formula  symmetry  case  functional  remark  volume [Å³/atom]  lab value
La6Al2CO  Fm-3m  -  mBEEF  -  26.6  -
Sr2SnGaSi  Pm  -  PBEsol+D3  -  26.3  -
PtY2N2  I4/mmm, #139  -  r2SCAN  -  15.0  -
Zn4BeSe2Te3  Cm, #8  at a pressure of 1 GPa  r2SCAN  -  24.5  -
Al6NbMo  Cmmm, #65  -  r2SCAN  -  15.3  -
GaScN2  R-3m, #166  -  PET-OMAD-S (machine-learned potential)  -  10.3  -
ZnZr2Si2  C2/c, #15  -  PET-OMat-S (machine-learned potential)  -  17.0  -
AuAg2In  I4/mmm  -  HSE06  -  18.5  -
BiSbSe2Te  P21/m, #11  -  rVV10  -  31.1  -
AgRb3O2  Ibam, #72  -  r2SCAN  -  23.9  AgRb3O2 (P212121): volume 24.55 Å³/atom (diffraction)
BaAuIn3  I4mm  -  PBEsol  -  27.0  -
NbSbP2O10  P4mm, #99  +0.8% equibiaxial strain in (001)  r2SCAN  -  11.8  -
keutschite (Cu2AgAsS4)  -  -  PBEsol  -  19.0  -
GaInZrSc  P4mm, #99  -  SevenNet-l3i5 (machine-learned potential)  doubtful: it relaxed to a cell whose proportions differ from the given one's by over 8%  20.8  -
TaMo2TiSi4  Pmm2, #25  uniaxial [010] strain of -1.5%  MS1  -  14.7  -
La3AsP  C2/m  -  HSE06  -  32.9  -
Zn2CuAg  I4/mmm, #139  -  r2SCAN  -  14.0  -
hexagonal GaP  -  -  rSCAN  -  20.5  GaP (F-43m): volume 20.24 Å³/atom (diffraction)
NiRhCaSi2  I-4m2, #119  uniaxial [110] strain of +2.4%  r2SCAN  -  16.0  -
Y3AlO  Pm-3m  -  SG4  -  20.5  -
AlB2N3  Imm2, #44  at a pressure of 5 GPa  PBEsol  -  7.1  -
Ag4Cl3Br  I-42m, #121  uniaxial [001] strain of +1.5%  r2SCAN+D3(BJ)-ATM  -  27.2  -
Ga3In3SSe5  Cm, #8  +1.5% equibiaxial strain in (001)  HSE06+D3(BJ)  -  26.1  -
KLi2AsS4  I-42m  -  PBEsol  -  21.8  -
ZnRhV  P4/nmm, #129  -2% equibiaxial strain in (001)  PET-OMAD-S (machine-learned potential)  -  13.1  -
NbSi5C6  P3m1  -  PET-OMat-S (machine-learned potential)  -  11.1  -
Sr2SbBr  I41/amd, #141  -  MS-B86bl  -  38.5  -
AlGaN2  R-3m, #166  at a pressure of 4 GPa  SevenNet-l3i5 (machine-learned potential)  -  8.9  -
Fr4SeS5  Cm, #8  -  TM  -  34.9  -
Sc2BiSbSe4Te2  Cm  -  r2SCAN+D3(BJ)  -  27.8  -
SnInAu10  C2/m, #12  -  PBEsol  -  17.8  -
ZrTi3Si4  Cm  +1% uniaxial strain along [100]  MACE-MPA-0 (machine-learned potential)  -  15.7  -